rhombohedral Al7P2As5 (space group R3m), biaxially strained by +1% in the (0001) plane
functional: GFN1-xTB (tight binding)
volume: 21.8 Å³/atom

monoclinic Y2GeSiO7 (space group Cm)
functional: SevenNet-l3i5+D3(BJ) (machine-learned potential)
bulk modulus: 129 GPa

wurtzite InN (space group P63mc)
functional: PBE
bulk modulus: 121 GPa
lab value: bulk modulus = 125.5 GPa (powder, x-ray diffraction in a diamond-anvil cell)

rhombohedral BST50 (BaSrTi2O6) (space group R3m), biaxially strained by +1.5% in the (0001) plane
functional: PBEsol
strain normal to the (0001) plane: -0.583 %

monoclinic tin lead bromide SnPbBr4 (space group P2/m), +5.4% shear deformation between [010] and [001]
functional: GW (G₀W₀@LDA)
calculated band gap: 3.10 eV

Pb2SnTiO6 (space group Fm-3m)
functional: SevenNet-0 (machine-learned potential)
volume: 13.3 Å³/atom

monoclinic magnesium zinc cadmium oxide Mg3Zn2CdO6 (space group Pm)
functional: r2SCAN
shortest distance from Mg to its first shell of neighbours: 1.947 Å
longest distance from Mg to its first shell of neighbours: 2.003 Å

VHfSSe3 (space group P3m1)
functional: LDA
density of states within about 0.2 eV of the Fermi level: 0.404 states/eV per atom
spin polarisation near the Fermi level: 26.54 %
largest spin moment on one atom: 0.930 μB

tetragonal silica (SiO2) (space group I4_1/amd), biaxially strained by +4.5% in the (100) plane
functional: HSE06@PBE
calculated band gap: 7.22 eV
lab value: unstrained SiO2 (quartz, P3121): band gap = 9.0 eV (approximate)

rhombohedral antimony
functional: LAK
remark: doubtful: the k-mesh, or the interpolation on it, may be too coarse
resistivity times mean free path, ρλ (along c): 136.2 10⁻¹⁶ Ω m²

monoclinic barium indium niobium oxide Ba4InNbO8 (space group C2/m)
functional: MACE-MPA-0 (machine-learned potential)
energy of formation: -2.70 eV/atom

rhombohedral ordered Mg0.75Zn0.25O (space group R-3m)
functional: r2SCAN
remark: doubtful: it includes the strain energy of another functional's geometry
energy of formation: -2.67 eV/atom

tetragonal cesium superoxide (space group I4/mmm), at 2 GPa
functional: LDA
density of states within about 0.2 eV of the Fermi level: 1.966 states/eV per atom
mean Fermi velocity: 1.217 10⁵ m/s

zinc-blende GaN (space group F-43m), +1.2% biaxial strain in the (110) plane
functional: PW91
lowest optical phonon at the zone centre (negative if imaginary): 534.9 cm⁻¹

D019 MoRh3
functional: PET-OMat-S (machine-learned potential)
energy of formation: -0.27 eV/atom

HfNbO4 (space group Pmmn)
functional: r2SCAN
volume: 10.8 Å³/atom

lithium bismuth chloride LiBiCl4, two-dimensional structure
functional: PBEsol
electron affinity: 4.59 eV

orthorhombic tin vanadium germanide SnVGe2 (space group Pmm2)
functional: PBEsol
lowest optical phonon at the zone centre (negative if imaginary): -106.9 cm⁻¹

monoclinic ordered Si2.5Ge0.5P4 (space group Pm), biaxially strained by -1.5% in the (010) plane
functional: PBE
longest distance from Ge to its first shell of neighbours: 2.410 Å
strain normal to the (010) plane: 0.491 %

beta-indium monoselenide, under biaxial strain of +1.6% in the (0001) plane, other dimensions fixed
functional: PBE+D3(BJ)
mean distance to the nearest neighbour: 2.678 Å
shortest distance from Se to its first shell of neighbours: 2.678 Å
longest distance from Se to its first shell of neighbours: 2.678 Å

orthorhombic zirconium titanium vanadium oxide ZrTiV2O8 (space group Imm2)
functional: LDA
density of states within about 0.4 eV of the Fermi level: 0.369 states/eV per atom
spin polarisation near the Fermi level: 67.31 %
largest spin moment on one atom: 0.728 μB

monoclinic tantalum niobium oxide TaNbO5 (space group Pm), under biaxial strain of +1.6% in the (001) plane, other dimensions fixed
functional: PBEsol
remark: doubtful
mean electron mass: 0.46 m_e

rhombohedral KBe2BO3F2 (space group R32), initial structure: C2
functional: PBEsol
energy relative to the R32 structure: 0.000 meV/atom

Sr2PbTiO6 (space group P4mm)
functional: PBEsol
calculated smallest direct gap: 1.313 eV

hexagonal intermetallic TiV (space group P-6m2)
functional: LDA
remark: doubtful: it includes the strain energy of another functional's geometry
energy of formation: 0.25 eV/atom

orthorhombic PTaO4 (space group Cmcm)
functional: PBE
shear modulus (Hill average): 83.70 GPa
Young's modulus (Hill average): 208.5 GPa

YNbSe2Te2 (space group P-6m2), at 8 GPa
functional: r2SCAN+D3(BJ)
lattice constant a: 3.720 Å
lattice constant c: 11.89 Å
density: 6.933 g/cm³
mean distance to the nearest neighbour: 2.760 Å
shortest distance from Te to its first shell of neighbours: 2.768 Å
longest distance from Te to its first shell of neighbours: 2.768 Å

monoclinic scandium bismuth iron oxide ScBi2FeO6 (space group C2/m), using the RuBi2FeO6 cell parameters
functional: vdW-DF-cx
density of states within about 0.2 eV of the Fermi level: 0.393 states/eV per atom
spin polarisation near the Fermi level: -71.36 %
largest spin moment on one atom: 2.073 μB

CdSiNSb (space group P3m1)
functional: PW91
lowest optical phonon at the zone centre (negative if imaginary): 66.25 cm⁻¹

B2 cesium chloride, biaxially strained by +1.5% in the (001) plane
functional: AM05
energy relative to the unstrained cell: 2.060 meV/atom
mean in-plane stress, positive in tension: 0.603 GPa

tetragonal strontium silicide Sr5Si3 (space group I4/mcm), biaxially strained by +1% in the (001) plane
functional: PBEsol
strain normal to the (001) plane: -0.879 %

tetragonal ordered W0.75Mo0.25O3 (space group I4mm), at 2 GPa
functional: r2SCAN
remark: doubtful
mean electron mass: 0.27 m_e